defect chalcopyrite Hg2SnSe4: calculated and measured properties

Density. Calculations give 6.78 g/cm³ with HSE06 hybrid DFT and 6.6 g/cm³ with DFT (PBE). Measurements give 7.03 g/cm³ (thiogallate (defect chalcopyrite), directly measured density).

Volume. Calculations give 30.06 Å³/atom with DFT (PBE) and 29.24 Å³/atom with HSE06 hybrid DFT. Experiment gives 27.55 Å³/atom (diffraction).

Lattice constant a. Calculations give 5.929 Å with DFT (PBE). Measurements give 5.78 Å (thiogallate (defect chalcopyrite)), 5.779 Å and 5.777 Å (thiogallate (defect chalcopyrite)).